Simulation summary

Ir2Ga5 intermetallic in C2/c, -2% uniaxial strain parallel to [010] by HSE06 -> calculated bandgap energy 0.0 eV
ordered Sc2Se1.5Te1.5 in R-3m by r2SCANh -> calculated bandgap energy 1.1 eV
Ti7NbS8 (titanium niobium sulfide) in P-6m2 by PBEsol -> calculated bandgap energy 0.0 eV
alpha-PdTi, uniaxial [100] strain of -3.6%, laterally clamped by HSE06 -> calculated bandgap energy 0.0 eV
W3Co3Al2 in R32 by HSE06 -> calculated bandgap energy 0.0 eV
Zr3TaSe8 (zirconium tantalum selenide) in R-3m by r2SCAN+rVV10 -> calculated bandgap energy 0.0 eV
C2H18CdN2O12S2 in P-1, +1.6% isotropic strain within the (001) plane by DD-RSH-CAM -> calculated bandgap energy 9.8 eV
AgSnGaF6 (silver tin gallium fluoride) in P3, (0001) in-plane biaxial strain of +1.5%, no out-of-plane cell relaxation by HSE06 -> calculated bandgap energy 5.0 eV
BAl4PSb4 in R3m by r2SCAN -> calculated bandgap energy 0.0 eV
GeSeTe in I212121 by evGW0@r2SCAN -> calculated bandgap energy 2.0 eV
BaCdTiSe4 (barium cadmium titanium selenide) in P21/m, +1% isotropic strain within the (100) plane by PBEsol -> calculated bandgap energy 1.2 eV
Sc2BiSe (scandium bismuth selenide) in Pmmn by PBEsol -> calculated bandgap energy 0.0 eV
TiSi3NbC5 in P3m1 by HSE06 -> calculated bandgap energy 0.0 eV
TiSe2 (titanium(IV) selenide) in Pbcn by HSE06 -> calculated bandgap energy 0.5 eV [experimental value: TiSe2 (1T, normal state (1x1x1), P-3m1): band gap 0.08 eV (300 K, ARPES)]
Pb3Cd2Se5 (lead cadmium selenide) in R-3m by HSE06 -> calculated bandgap energy 1.1 eV
RuPd4IrSi3 in Amm2 by HISS -> calculated bandgap energy 0.0 eV